| compound | symmetry | case | theory | remark | result | measured |
|---|---|---|---|---|---|---|
| ZnInSbSe | R3m | - | DFT-PBEsol | - | bulk modulus 47 GPa | - |
| Co2 Cu3 Pd2 | #44 | - | PET-OMat-S (machine-learned potential) | - | bulk modulus 158 GPa | - |
| 2H-aluminum nitride | - | +3.38% shear strain between [11-20] and [1-100] | CHGNet 0.3.0 (machine-learned potential) | - | energy relative to the unstrained cell 2.684 meV/atom; shear stress 2.461 GPa | - |
| Al3 Ir2 Pd1 Zr3 | #189 | - | PET-OMat-S (machine-learned potential) | - | volume 17.7 Å³ per atom | - |
| Ra1 S1 Sr1 Te1 | #160 | - | DFT (LDA) | - | electron effective mass 0.41 electron masses | - |
| Lu2 O7 Ta1 Y1 | #63 | - | MACE-MPA-0 (machine-learned potential) | - | shear modulus (Hill average) 96.44 GPa; Young's modulus (Hill average) 243.8 GPa; Poisson's ratio (Hill average) 0.264; longitudinal speed of sound in a polycrystal 5.939 km/s; transverse speed of sound in a polycrystal 3.363 km/s; elastic Debye temperature 474.1 K | - |
| TiSn | P63/mmc | - | vdW-DF-cx | - | density of states within about 0.2 eV of the Fermi level 0.442 states/eV per atom | - |
| Co3 Cu1 Pt4 | #123 | - | DFT (r2SCAN) | - | formation energy -0.17 eV per atom | - |
| Bi1 Cs4 Cu4 Sb3 Tl4 | #160 | - | PET-OMat-S (machine-learned potential) | - | elastic constant C44 10.29 GPa; Poisson's ratio (Hill average) 0.276; longitudinal speed of sound in a polycrystal 2.376 km/s; transverse speed of sound in a polycrystal 1.322 km/s; elastic Debye temperature 134.0 K | - |
| Mo4 Nb2 Ta3 | #164 | on the lattice of Nb2W3Mo4 | AM05 | - | density of states within about 0.2 eV of the Fermi level 0.669 states/eV per atom | - |
| Ag1 F3 Li2 | #164 | at 4.5 GPa | HSE06+BSE | - | binding energy of the lowest direct exciton 1.759 eV; energy of the lowest bright exciton 3.457 eV | - |
| hexagonal tungsten disilicide | #180 | +2% uniaxial strain along [0001] | vdW-DF3-opt1 | - | energy relative to the unstrained cell 5.075 meV/atom; uniaxial stress, positive in tension 6.107 GPa | - |
| strontium peroxide | #62 | at 10 GPa | DD-r²SCANH | - | theoretical smallest direct gap 7.689 eV | - |
| barium hexafluorozirconate | #225 | -2.25% biaxial strain in the (110) plane, other dimensions held | DFT (r2SCAN) | - | median energy of the optical transitions 12.77 eV; energy relative to the unstrained cell 9.816 meV/atom; mean in-plane stress, positive in tension -2.551 GPa | - |
| Al1 Ga6 P6 Sb1 | #160 | - | GAM | doubtful: the gap is so narrow that the bands may be inverted | electron effective mass 0.19 electron masses | - |
| Ba2 Ni1 Pd1 Sb2 | #187 | - | DFT-PBEsol | - | elastic constant C13 30.80 GPa; elastic constant C33 73.80 GPa; elastic constant C44 24.56 GPa; largest spin moment on one atom 0.167 μB; Poisson's ratio (Hill average) 0.333; longitudinal speed of sound in a polycrystal 3.577 km/s | - |
| Co5 Ru4 | #139 | - | DFT-PBEsol | without LO-TO splitting | highest zone-center phonon 269 cm⁻¹ | - |
| cubic palladium diselenide | - | at 2 GPa | hybrid DFT (HSE06) | - | density of states within about 0.4 eV of the Fermi level 0.459 states/eV per atom | - |
| Al2 Ga1 Ir6 Zn3 | #65 | - | DFT-PBEsol | - | formation energy -0.50 eV per atom | - |
| Au1 Cu4 In3 | #156 | - | DFT (r2SCAN) | - | theoretical band gap 0.00 eV | - |
| Mo4GaGeC2 | P-6m2 | -1.5% uniaxial strain along [0001] | DFT (r2SCAN) | - | volume 13.3 Å³ per atom | - |
| Au2 Bi1 F8 Sr1 | #2 | - | DFT-PBEsol | - | formation energy -1.94 eV per atom | - |
| Ag2 Al1 In1 S1 Se3 | #1 | - | PET-OMAD-S (machine-learned potential) | - | lowest optical phonon at the zone centre (negative if imaginary) 25.10 cm⁻¹ | - |
| Ge1 Nb1 O4 | #82 | - | DFT-PBEsol | - | volume 22.8 Å³ per atom | - |
| Cu4 Ga1 Mn1 Sn1 Zn1 | #123 | - | TM | - | density of states within about 0.2 eV of the Fermi level 0.315 states/eV per atom; spin polarisation near the Fermi level -21.74 %; largest spin moment on one atom 3.494 μB | - |
| As1 Lu1 O6 Sr2 | #12 | - | WC | doubtful: it includes the strain energy of another functional's geometry | formation energy -2.74 eV per atom | - |
| O4 Sn2 Ti1 | #135 | - | SCAN | - | theoretical band gap 1.26 eV | optical gap = 1.5 eV (roughly, the onset of the photovoltage, at an unstated temperature, by surface photovoltage spectroscopy, on a powder) |
| Br2 Cl1 Cs2 Hg2 I3 | #6 | -0.8% uniaxial strain along [001] | evGW0@r²SCAN | - | theoretical smallest direct gap 4.277 eV | - |
| Hg2 Mg3 S1 Te4 | #160 | - | hybrid DFT (HSE06) | - | theoretical smallest direct gap 1.200 eV | - |
| As4 Hf1 Pd4 Zr2 | #6 | - | DFT-PBEsol | - | reflectance at 589 nm 51.76 %; refractive index at 589 nm 3.705; extinction coefficient at 589 nm 2.930; refractive index at 193 nm 1.910; extinction coefficient at 193 nm 1.997 | - |
| C5H10N2O6 | #4 | - | rVV10 | - | volume 8.8 Å³ per atom | volume = 9.01 Å³/atom (80 K, diffraction) |
| Co2 Ge1 Nb2 Si1 | #115 | +2.4% uniaxial strain along [001] | DFT (r2SCAN) | - | energy relative to the unstrained cell 7.185 meV/atom; uniaxial stress, positive in tension 6.446 GPa | - |